Computed values

Within hybrid DFT (HSE06), YRu2Sb2 (space group I4/mmm) is found to have an average DOS within approximately ±0.2 eV of the Fermi level of 0.297 states/eV per atom, an isotropic shear modulus μ (Hill approximation) of 54.78 GPa, a VRH-averaged elastic modulus E of 144.9 GPa, an elastic stiffness constant C11 of 201.8 GPa, an elastic stiffness constant C12 of 114.1 GPa and an elastic stiffness constant C13 of 93.02 GPa. Within BLYP, tetragonal ScTiNi4Al2 (space group P4/mmm) is found to have an average DOS within approximately ±0.2 eV of the Fermi level of 0.707 states/eV per atom. hexagonal MoAs (space group P63/mmc) was studied in DFT (r2SCAN), where its average DOS within approximately ±0.2 eV of the Fermi level equals 0.458 states/eV per atom. Within hybrid DFT (HSE06), monoclinic WNbRuCu (space group P2/m) is found to have an average DOS within approximately ±0.2 eV of the Fermi level of 0.493 states/eV per atom and a mean Fermi speed of 5.947 10⁵ m/s. Within hybrid DFT (HSE06), tetragonal Hf2Zr2N3 (space group I4/mmm) (on the lattice of Hf2Nb2N3) is found to have an average DOS within approximately ±0.2 eV of the Fermi level of 0.370 states/eV per atom. Within DFT (PBEsol), tetragonal WNi4 (space group I4/m) (+2% uniaxial strain along [100]) is found to have an average DOS within approximately ±0.2 eV of the Fermi level of 0.909 states/eV per atom, an elastic strain energy of 2.715 meV atom⁻¹ and an applied uniaxial stress (σ > 0 for tension) of 4.048 GPa. trigonal Hf2S2SeTe (space group P3m1) (on the lattice of Ti2S2SeTe) was studied in rVV10, where its average DOS within approximately ±0.2 eV of the Fermi level equals 0.285 states/eV per atom. orthorhombic Ta2NbWRu2 (space group Cmmm) (at 15 GPa) was studied in DFT (PBEsol), where its average DOS within approximately ±0.2 eV of the Fermi level equals 0.658 states/eV per atom. Within WC, orthorhombic VW3 (space group Immm) is found to have an average DOS within approximately ±0.2 eV of the Fermi level of 0.424 states/eV per atom, a mean Fermi speed of 6.970 10⁵ m/s and a relative energy E_rel (reference: Fm-3m structure) of 6.24 meV atom⁻¹. tetragonal ScAuAg (space group I4mm) (-2% uniaxial strain along [110]) was studied in DFT (LDA), where its average DOS within approximately ±0.2 eV of the Fermi level equals 0.355 states/eV per atom, its mean Fermi speed equals 5.530 10⁵ m/s, its elastic strain energy equals 4.831 meV atom⁻¹ and its applied uniaxial stress (σ > 0 for tension) equals -4.397 GPa. orthorhombic ZrTi5 (space group Cmmm) was studied in DFT (PBEsol), where its average DOS within approximately ±0.2 eV of the Fermi level equals 1.757 states/eV per atom, its directionally averaged bare plasma frequency equals 3.520 eV and its direction-averaged resistivity scaling figure of merit (ρ0λ) equals 10.24 10⁻¹⁶ Ω m². Within DFT (r2SCAN), tetragonal WRh3 (space group I4/mmm) (at 5 GPa) is found to have an average DOS within approximately ±0.2 eV of the Fermi level of 0.990 states/eV per atom and a mean Fermi speed of 3.382 10⁵ m/s. tetragonal Mg2Zr2Cd (space group I4/mmm) (on the lattice of Mg2Zr2Zn) was studied in DFT (r2SCAN), where its average DOS within approximately ±0.2 eV of the Fermi level equals 0.775 states/eV per atom. Within DFT (r2SCAN), cubic YAuAgAl (space group F-43m) (on the lattice of YAuAgIn) is found to have an average DOS within approximately ±0.2 eV of the Fermi level of 0.385 states/eV per atom, a mean Fermi speed of 7.167 10⁵ m/s, a directionally averaged bare plasma frequency of 5.112 eV and a direction-averaged resistivity scaling figure of merit (ρ0λ) of 14.64 10⁻¹⁶ Ω m². Within DFT (r2SCAN), SrZn2GaSi (space group I4mm) is found to have an average DOS within approximately ±0.2 eV of the Fermi level of 0.233 states/eV per atom. Within HSE12s, monoclinic RuSi (space group P21/c) (on the lattice of CoSi) is found to have an average DOS within approximately ±0.2 eV of the Fermi level of 0.225 states/eV per atom. Within DFT (r2SCAN), trigonal Zr2N (space group P-31m) is found to have an average DOS within approximately ±0.2 eV of the Fermi level of 0.800 states/eV per atom. tetragonal ScTiRh (space group P4/nmm) was studied in hybrid DFT (HSE06), where its average DOS within approximately ±0.2 eV of the Fermi level equals 0.404 states/eV per atom. Within DFT (PBEsol), Sc3Pd2Au (space group P4/mmm) (on the lattice of Sc3Pd2Ni) is found to have an average DOS within approximately ±0.2 eV of the Fermi level of 0.719 states/eV per atom, a directionally averaged bare plasma frequency of 6.165 eV, an intraband plasma energy for polarisation parallel to the basal plane of 6.376 eV, a Drude plasma energy ħω_p along the c axis of 5.721 eV, a direction-averaged resistivity scaling figure of merit (ρ0λ) of 7.770 10⁻¹⁶ Ω m² and a basal-plane ρλ of 7.414 10⁻¹⁶ Ω m². Experiment gives Ni0.5Pt0.5 (alloy, Fm-3m) an ordered moment of 0.28 μB (for Ni, magnetic diffuse neutron scattering). rhombohedral PtNi (space group R-3m) was studied in TM, where its average DOS within approximately ±0.2 eV of the Fermi level equals 0.944 states/eV per atom, its mean Fermi speed equals 4.285 10⁵ m/s, its spin polarisation in the vicinity of the Fermi level equals -57.34 % and its maximum local spin moment equals 0.834 Bohr magnetons. Within rev-vdW-DF2, rhombohedral CuAlTe2 (space group R3m) is found to have an average DOS within approximately ±0.2 eV of the Fermi level of 0.098 states/eV per atom. Within DFT (LDA), ScRhPt2 (space group P4/mmm) is found to have an average DOS within approximately ±0.2 eV of the Fermi level of 0.782 states/eV per atom and a mean Fermi speed of 4.413 10⁵ m/s. HfPd5 (space group Cmmm) was studied in hybrid DFT (HSE06), where its average DOS within approximately ±0.2 eV of the Fermi level equals 0.200 states/eV per atom. Within rev-vdW-DF2, rhombohedral La5C (space group R-3m) is found to have an average DOS within approximately ±0.2 eV of the Fermi level of 1.153 states/eV per atom. Within DFT (LDA), hexagonal Ti3ZnO (space group P63/mmc) is found to have an average DOS within approximately ±0.2 eV of the Fermi level of 0.962 states/eV per atom. Within hybrid DFT (HSE06), CuY2ScN (space group P4/mmm) is found to have an average DOS within approximately ±0.2 eV of the Fermi level of 0.333 states/eV per atom. Within r2SCAN+rVV10, trigonal Mo3Se4Te2 (space group P-3m1) is found to have an average DOS within approximately ±0.2 eV of the Fermi level of 0.313 states/eV per atom. tetragonal W2P (space group I4/mcm) (on the lattice of W2B) was studied in DFT (PBEsol), where its average DOS within approximately ±0.2 eV of the Fermi level equals 0.528 states/eV per atom. Within SCAN, TaNbAsP (space group Pmm2) is found to have an average DOS within approximately ±0.2 eV of the Fermi level of 0.093 states/eV per atom. Within DFT (r2SCAN), monoclinic Y4SbP2Se (space group P2/m) (on the lattice of Y4AsP2Se) is found to have an average DOS within approximately ±0.2 eV of the Fermi level of 0.223 states/eV per atom. cubic HfRuIrTl (space group F-43m) was studied in r2SCAN+rVV10, where its average DOS within approximately ±0.2 eV of the Fermi level equals 0.149 states/eV per atom. Within hybrid DFT (HSE06), monoclinic CrCuTe4 (space group P2/m) is found to have an average DOS within approximately ±0.2 eV of the Fermi level of 0.188 states/eV per atom, a spin polarisation in the vicinity of the Fermi level of 23.74 % and a maximum local spin moment of 3.389 Bohr magnetons.